We ran LDA on gold(I) sulfate (Au2SO4) (#70) (on the lattice of Ag2SO4) and found that its computed band gap is 0.00 eV.

When epsilon-indium monoselenide is calculated with PBE0, the computed band gap is 1.60 eV. In experiments on it, the band gap is 1.31 eV (4 K, near-band-edge photoluminescence peak).

We ran r²SCAN on SbFeO3 (#160) (+1.5% uniaxial strain along [0001]) and found that its computed band gap is 1.76 eV.

When AuAlPI (R3m) (on the lattice of AuAlPBr) is calculated with rev-vdW-DF2, the computed band gap is 0.00 eV.

When In3PAsSb (Imm2) is calculated with HSE06, the computed band gap is 0.50 eV.

When Janus SnSSe (+1.6% biaxial strain in the (0001) plane) is calculated with HSE06@PBE, the computed band gap is 1.30 eV. In the lab, SnSSe (alloy, P-3m1) shows a band gap of 1.59 eV (nanostructure, diffuse reflectance).

We ran revPBE on NaSrLaWO6 (#216) and found that its computed band gap is 2.57 eV.

We ran HSE06@PBE on 2H-SnS2 (P-3m1) (-3% uniaxial strain along [11-20], other dimensions held) and found that its computed band gap is 2.01 eV. As measured, SnS2 (P-3m1) has a band gap of 2.1 eV (n-type).

We ran HSE03 on Ga2AlN3 (P3m1) (P3m1 order with 17% unlike pairs) and found that its computed band gap is 3.64 eV. When Ga2AlN3 (alloy, P63mc) is measured, the band gap is 4.09 eV (film, photoluminescence peak).

We ran PBE on Al5InN6 (#157) (+3% biaxial strain in the (0001) plane) and found that its computed band gap is 2.47 eV.

We ran r²SCAN on VNbCP (#160) and found that its computed band gap is 0.00 eV.

When a 2D slab of NbMo2ReS8 (+1% biaxial strain in its plane) is calculated with HSE06, the computed band gap is 1.51 eV.

When CuPbAlAs2 (#47) is calculated with PBE+D3(BJ), the computed band gap is 0.00 eV.

When PbCaZrTiO6 (F-43m) is calculated with TASK, the computed band gap is 3.41 eV.

We ran WC on proustite (silver thioarsenite) and found that its computed band gap is 0.79 eV. Measurements on it find an optical gap of 2.01 eV (with the transitions taken as indirect, at an unstated temperature, from a Tauc plot).

We ran AM05 on ordered Ta0.6Nb0.4C (#12) and found that its computed band gap is 0.00 eV.

When ZrNbN2 (#227) is calculated with PBEsol, the computed band gap is 0.00 eV.

When Ti2Nb5 (#12) (+2% biaxial strain in the (001) plane) is calculated with PBE, the computed band gap is 0.00 eV.

When HfZr3O8 (C222) is calculated with PBE, the computed band gap is 3.99 eV.

When cubic rubidium hexafluoromanganate(IV) (+1.6% biaxial strain in the (111) plane) is calculated with HSEsol, the computed band gap is 5.57 eV.

When SrPbZr2O6 (#25) (on the lattice of CaPbZr2O6) is calculated with WC, the computed band gap is 3.44 eV.

When Cd2SnSiO6 (R3) is calculated with PBE0@PBE, the computed band gap is 3.96 eV.

We ran GFN1-xTB (tight binding) on ordered Ge0.875Sn0.125 (#31) and found that its computed band gap is 0.00 eV. In the lab, Ge0.875Sn0.125 (alloy, Fd-3m) shows a band gap of 0.44 eV (film, 295 K, micro-photoluminescence peak of the direct band-edge emission).

When TaNbO5 (#1) (P1 order with 67% unlike pairs) is calculated with HSE06@PBE (remark: doubtful: the cells may differ in a second way, such as a distortion that only some of them made, so their differences needn't come from the stated change), the computed band gap is 4.00 eV.

We ran HSE06@PBE on ordered In0.5Ga0.5S0.5Se0.5 (#160) (+3% uniaxial strain along [11-20]) and found that its computed band gap is 1.25 eV.

When AuIn2 (#139) is calculated with PBE, the computed band gap is 0.00 eV. In the lab, AuIn2 (Fm-3m) shows a band gap of 0 eV (a metal, no gap).

When alpha-germanium monotelluride is calculated with rSCAN, the computed band gap is 0.60 eV. As measured, GeTe (R3m) has a band gap of 0.6 eV (distorted rock salt).

We ran PW91 on ordered In0.5Al0.5Sb (#160) and found that its computed band gap is 0.15 eV.

When ordered As2Se0.5S0.5 (#7) (at 3 GPa) is calculated with LDA, the computed band gap is 0.00 eV.

We ran optB88-vdW on ScGaO3 (Pnma) (+1.5% uniaxial strain along [001], other dimensions held) and found that its computed band gap is 3.88 eV.

We ran HSE06@PBE on a 2D slab of germanium monoselenide (GeSe) (on the lattice of GeS) and found that its computed band gap is 0.40 eV.

We ran HSE06@PBE on a sheet of AlSe and found that its computed band gap is 2.32 eV.